Substitutional iron on the germanium site (Fe_Ge) (site 2 of 2) in SnGe2N4 (space group Cc) (x_Fe = 25%) was studied in HSE06, where its calculated widest gap near the Fermi level equals 1.460 eV, its calculated gap between filled and empty levels equals 0.000 eV, its net spin moment of the cell equals 4 μB and its largest spin moment on one atom equals 3.886 μB. Within PBEsol, substitutional gallium on the silicon site (Ga_Si) in ZrSiO4 (space group C2) (x_Ga = 25%) is found to have a calculated widest gap near the Fermi level of 3.232 eV and a calculated gap between filled and empty levels of 0.740 eV. In the lab, undoped ZrSiO4 (body-centred tetragonal, I41/amd) shows a band gap of 6.5 eV (approximate experimental value). Within HSE06+D3(BJ)-ATM, a neutral aluminum-site vacancy (V_Al) in barium aluminum tantalum oxide (Ba2AlTaO6) (space group Fm-3m) (40-atom supercell) is found to have a calculated widest gap near the Fermi level of 3.853 eV, a calculated gap between filled and empty levels of 0.000 eV, a net spin moment of the cell of 3 μB and a largest spin moment on one atom of 0.414 μB. Within optB86b-vdW, a two-dimensional (2D) nanosheet of ordered Hf0.5Ti0.5S2 is found to have a calculated widest gap near the Fermi level of 0.464 eV and a calculated gap between filled and empty levels of 0.464 eV. A neutral rubidium-site vacancy (V_Rb) in rubidium lanthanum sulfide (RbLaS2) (space group R-3m) ((0001)-oriented, in-plane biaxial strain of -2%, supercell size 28 atoms) was studied in PBE, where its calculated widest gap near the Fermi level equals 2.722 eV and its calculated gap between filled and empty levels equals 0.000 eV. As measured, RbLaS2 (R-3m) has a band gap of 3.84 eV (doped, band edge in photoluminescence excitation). Within GFN1-xTB (tight binding), ordered Ge0.375Si0.625 (space group Amm2) is found to have a calculated widest gap near the Fermi level of 0.227 eV and a calculated gap between filled and empty levels of 0.227 eV. Substitutional sulfur on the selenium site (S_Se) (next to 3 Sb) in a sheet of Bi2Sb4Se6Te3 (sublattice concentration 1/12) was studied in PBE, where its calculated widest gap near the Fermi level equals 0.804 eV and its calculated gap between filled and empty levels equals 0.804 eV. Within PBE+D3(BJ), substitutional tin on the bismuth site (Sn_Bi) in sodium bismuth telluride (NaBiTe2) (space group R-3m) (sublattice concentration 1/7) (remark: doubtful: the moment doesn't fit the electron count, so bands are partly filled on this k-mesh) is found to have a calculated widest gap near the Fermi level of 0.691 eV and a calculated gap between filled and empty levels of 0.000 eV. A neutral oxygen self-interstitial (O_i) in scandium copper indium oxide (ScCu2InO4) (space group P2/m) (32-atom supercell) was studied in PBE, where its calculated widest gap near the Fermi level equals 0.505 eV and its calculated gap between filled and empty levels equals 0.505 eV. Within HSE06, a neutral indium-site vacancy (V_In) in ordered Sc0.4In0.4Al0.2N (space group C2/m) (30-atom supercell) (remark: doubtful: the moment doesn't fit the electron count, so bands are partly filled on this k-mesh) is found to have a calculated widest gap near the Fermi level of 2.220 eV, a calculated gap between filled and empty levels of 0.000 eV, a net spin moment of the cell of 0.750 μB and a largest spin moment on one atom of 0.360 μB. Within PBE, beta-Ge3N4 (space group P6_3/m) is found to have a calculated widest gap near the Fermi level of 2.208 eV and a calculated gap between filled and empty levels of 2.208 eV. Within HSE06@PBE, a neutral sulfur-on-tungsten antisite defect (S_W) (site 1 of 3) in ordered W0.75Mo0.25S2 (space group Pmm2) (24-atom supercell) (remark: doubtful) is found to have a calculated widest gap near the Fermi level of 0.633 eV. In the lab, W0.75Mo0.25S2 (alloy, P63/mmc) shows a band gap of 2.27 eV (1 layer, 300 K, scanning tunnelling spectroscopy). ordered W0.5Mo0.5SeTe (space group P3m1) was studied in PBE, where its calculated widest gap near the Fermi level equals 0.714 eV and its calculated gap between filled and empty levels equals 0.714 eV. Within HSE06, BiAgAsI (space group R3m) is found to have a calculated widest gap near the Fermi level of 0.517 eV and a calculated gap between filled and empty levels of 0.517 eV. ordered Ge2.5Si0.5N4 (space group I-4) was studied in AM05, where its calculated widest gap near the Fermi level equals 1.928 eV and its calculated gap between filled and empty levels equals 1.928 eV. GaAlN2 (space group Cm) was studied in HSE06+D3(BJ)-ATM, where its calculated widest gap near the Fermi level equals 4.258 eV and its calculated gap between filled and empty levels equals 4.258 eV. cubic InAgCs2Cl6 was studied in HSE06@PBE, where its calculated widest gap near the Fermi level equals 2.375 eV and its calculated gap between filled and empty levels equals 2.375 eV. ordered Mg0.5Cd0.25Zn0.25S (space group I-42m) (biaxially strained by +1.2% in the (001) plane) was studied in LDA, where its calculated widest gap near the Fermi level equals 2.125 eV and its calculated gap between filled and empty levels equals 2.125 eV. Within HSE06@PBE, substitutional carbon on the nitrogen site (C_N) (site 1 of 6) in indium gallium aluminum nitride (InGaAl4N6) (space group Cm) (sublattice concentration 1/24) is found to have a calculated widest gap near the Fermi level of 2.059 eV, a calculated gap between filled and empty levels of 1.319 eV, a net spin moment of the cell of 1 μB and a largest spin moment on one atom of 0.176 μB. Substitutional indium on the cadmium site (In_Cd) in lead cadmium iodide (PbCdI4) (space group P3m1) (sublattice concentration 1/4) was studied in PBE+rVV10L (remark: doubtful: the moment doesn't fit the electron count, so bands are partly filled on this k-mesh), where its calculated widest gap near the Fermi level equals 0.641 eV and its calculated gap between filled and empty levels equals 0.000 eV. Within r²SCAN, a neutral oxygen-site vacancy (V_O) in anatase HfO2 (30-atom supercell) is found to have a calculated widest gap near the Fermi level of 3.159 eV and a calculated gap between filled and empty levels of 1.772 eV. Experimentally, undoped HfO2 (monoclinic, P21/c) has a band gap of 5.7 eV. A neutral selenium-site vacancy (V_Se) in WSSe (space group P-6m2) (24-atom supercell) was studied in PBE0, where its calculated widest gap near the Fermi level equals 1.967 eV and its calculated gap between filled and empty levels equals 1.967 eV. When WSSe (P3m1) is measured, the optical gap is 1.9 eV (film, 1 layer, 0 K, photoluminescence). Within PBE, B substituting for Ge (site 3 of 3) in 6H-GeC (space group P63mc) (1 in 18) is found to have a calculated widest gap near the Fermi level of 1.837 eV and a calculated gap between filled and empty levels of 0.000 eV. A neutral hydrogen interstitial (H_i) in rutile (TiO2) (24-atom supercell) was studied in PBEsol, where its calculated widest gap near the Fermi level equals 2.134 eV and its calculated gap between filled and empty levels equals 0.000 eV. Measurements on undoped TiO2 (rutile, P42/mnm) find a band gap of 3.0 eV (direct).